Computed values

formula; symmetry; case; theory; remark; result; expt.
ordered Sb2S1.5Se0.5Te; Cm; Sb-site Si (Si(Sb)) (next to 6 Te), site fraction 1/12; rVV10; -; substitution energy 0.65 eV; -
Ni6PtCo; P-6m2; neutral vacancy on the Ni sublattice (V(Ni)) (site 1 of 2), 24-atom supercell; PBEsol; -; "density of states within about 0.4 eV of the Fermi level 1.472 states/eV per atom; spin polarisation near the Fermi level -65.24 %; net spin moment of the cell 17.66 μB; largest spin moment on one atom 1.938 μB"; -
spinel Mg2SiO4; -; Mg-site Pt (Pt(Mg)), site fraction 1/16; HSE06; -; "lattice constant a 8.102 Å; mean distance from the doped site to its 6 nearest neighbours 2.208 Å; change in volume per atom 1.556 %"; -
RuCrNb2; P4/mmm; -; PBEsol; -; bulk modulus 245 GPa; -
CoTi2Se4; C2/m; -; r2SCAN; doubtful; energy of formation -1.10 eV per atom; -
Cu4Sn3SiP8; C2; -; PET-MAD-S 1.6 (machine-learned potential); -; volume 20.2 Å³ per atom; -
Sr2OPo(0 0 1) slab; P4/nmm; 9.5 Å thick; HSE06; -; ionization potential 4.73 eV; -
ordered ScTe0.5S0.5(11-20) slab; R3m; 3.8 Å thick; PBEsol; -; density of states within about 0.2 eV of the Fermi level 1.014 states/eV per atom; -
chalcopyrite GaCuSe2; I-42d; Ga-site Ti (Ti(Ga)), site fraction 1/8; HSE06; -; "calculated widest gap near the Fermi level 1.500 eV; calculated gap between filled and empty levels 1.500 eV; net spin moment of the cell 1 μB; largest spin moment on one atom 0.881 μB"; undoped GaCuSe2 (chalcopyrite, I-42d): band gap 1.68 eV (300 K)
Zn2HgSTe2; P3m1; -; LDA; -; calculated gap between filled and empty levels 0.000 eV; -
TiTe2; P63mc; 2D form, 4-layer stack; vdW-DF-cx; -; calculated band gap 0.00 eV; bulk TiTe2 (P-3m1): band gap 0 eV (metallic, no gap)
Hf2CSe; P63/mmc; -; r2SCAN+SOC; -; density of states within about 0.2 eV of the Fermi level 0.168 states/eV per atom; -
LaZnPS; R-3m; -; MACE-MPA-0 (machine-learned potential); -; lowest optical phonon at the zone centre (negative if imaginary) 59.90 cm⁻¹; -
Pd9ZrHf2; P4/mmm; neutral H interstitial defect (H(i)), 24-atom supercell, elemental reference states; vdW-DF3-opt2; doubtful: it includes the strain energy of another functional's geometry; defect formation energy 0.69 eV; -
RuMn5Nb6; Immm; -; PBEsol; without LO-TO splitting; top optical phonon 267 cm⁻¹; -
A15 Nb3Ge; -; Ge-site Au (Au(Ge)), site fraction 1/8; revTPSS; -; density of states within about 0.4 eV of the Fermi level 1.045 states/eV per atom; -